Calculated properties

PBE+D3(BJ) run on MoPtS4 in P2/m finished: mean atomic volume = 17.9 Å^3/atom
GGA-PBE run on NaLiO in #129 finished: mean atomic volume = 10.6 Å^3/atom
DFT-LDA run on InTe in P63/mmc finished: mean atomic volume = 33.7 Å^3/atom [observed: InTe (Fm-3m): volume = 29.22 Å³/atom (diffraction)]
r2SCAN+D4 run on GaP in R-3m finished: mean atomic volume = 20.1 Å^3/atom [observed: GaP (F-43m): volume = 20.24 Å³/atom (diffraction)]
r2SCAN meta-GGA run on Co₆ScGe₆ in #191 finished: mean atomic volume = 12.8 Å^3/atom
MACE-MPA-0 (machine-learned potential) run on Sc₃YAl₂O₉ in #156 finished: mean atomic volume = 11.0 Å^3/atom
GGA-PBE run on tetragonal zircon BiVO4 in I41/amd finished: mean atomic volume = 14.8 Å^3/atom [observed: volume = 14.63 Å³/atom (diffraction)]
GGA-PBE run on Cr₅HfCN₅ in #156 (remark: doubtful) finished: mean atomic volume = 8.8 Å^3/atom
DFT-LDA run on marcasite FeTe₂ finished: mean atomic volume = 20.5 Å^3/atom [observed: volume = 21.44 Å³/atom (diffraction)]
SevenNet-l3i5 (machine-learned potential) run on LiTiO2 in R-3m finished: mean atomic volume = 11.5 Å^3/atom
GGA-PBE run on ordered In₀.₇₅Ga₀.₂₅N in #156 finished: mean atomic volume = 14.9 Å^3/atom
GGA-PBE run on Fe₆ScGe₆ in #191 finished: mean atomic volume = 13.8 Å^3/atom [observed: volume = 13.66 Å³/atom (diffraction)]
PET-OMat-S (machine-learned potential) run on Mo₃W₄ in #69, (001) biaxial strain, ε = +1% finished: mean atomic volume = 16.2 Å^3/atom
GGA-PBE run on SnHfZn₂O₆ in #146, (101̄0) biaxial strain, ε = -1.6% finished: mean atomic volume = 11.6 Å^3/atom
GGA-PBEsol run on Ta₂S₅ in #12, P = 1 GPa finished: mean atomic volume = 24.4 Å^3/atom
GGA-PBE run on ordered Zr₀.₅Ti₀.₅O₂ in #31 finished: mean atomic volume = 11.9 Å^3/atom